DFT results

Formula, Space group, Case, Theory, Volume [Å³/atom], expt.
ZrHfRu, I4mm, -, PET-OMat-S (machine-learned potential), 19, -
ScTiAg4 intermetallic, P4/mmm, -, GGA-PBEsol, 17, -
Pb3Zn2STe4, Cm, -, optB88-vdW, 37, -
PtCu3, Pm-3m, -, GGA-PBEsol, 12, -
CdLi2SiS3Te, Cm, -, PET-MAD-S 1.6 (machine-learned potential), 23, -
Ta3CuZn2 intermetallic, P4/mmm, -, GGA-PBEsol, 15, -
AlBN2, R3m, -, GGA-PBEsol, 8, -
AgAlSiTeSe3, P1, -, PET-OMAD-S (machine-learned potential), 25, -
MgAgCu2 intermetallic, I4/mmm, -, EAM (force field), 16, -
NiCu2 intermetallic, P-3m1, +2.25% uniaxial strain along [11-20], MEAM (force field), 12, -
SrPt4Ag intermetallic, F-43m, -, HISS, 18, -
Na3Ag2AuF6 (sodium silver gold fluoride), C2/m, -0.8% biaxial strain in the (001) plane, MS-PBEl, 16, -
rocksalt InAs, -, -3% uniaxial strain along [110], r2SCAN+D3(BJ), 22, unstrained InAs (F-43m): volume = 27.79 Å³/atom (diffraction)
Cu4Hg4As3P, I4mm, -, GGA-PBEsol, 18, -
TaMo5 intermetallic, Cmmm, -, r²SCAN, 16, -
Sr3Mg2As4, C2/m, -, r2SCAN+SOC, 27, -
KNaZn2P2 (potassium sodium zinc phosphide), P-3m1, -, PET-OMAD-S+D3(BJ) (machine-learned potential), 20, -
B2NP, P-4m2, -2% uniaxial strain along [001], GGA-PBEsol, 9, -
ScInZr2B4 (scandium indium zirconium boride), Cmmm, -, HISS, 15, -
MgPt2Si2 (magnesium platinum silicide), C2/m, -, rev-vdW-DF2, 17, -
ZrMo2Se8, P-3m1, -, rVV10, 29, -
AgCuCdSnSeS3, P1, +3% biaxial strain in the (010) plane, HISS, 24, -
GaOCl, P21/m, -, rVV10, 19, -
ZrTi2O6 (zirconium titanium oxide), Cm, -, LDA+U, 11, -
Cs2LiTlCl6 (cesium lithium thallium chloride), Fm-3m, +1.5% biaxial strain in the (001) plane, GGA-PBEsol, 28, -
AlGaIn2As3P, Cm, +1% biaxial strain in the (001) plane, r²SCAN, 25, -
CsAlTe2, C2/c, -, mBEEF, 44, -
MoPtNi2 intermetallic, I-4m2, -, BEEF-vdW, 13, -
YV2Ga2 intermetallic, I4/mmm, at 10 GPa, AM05, 16, -
Ta5Re, P4/mmm, -, GGA-PBEsol, 17, -
Al4P2AsSb, I-4, -, PET-OMat-S (machine-learned potential), 24, -
CdHg3F8 (cadmium mercury fluoride), Pm, -, PBEsol+D3(BJ), 12, -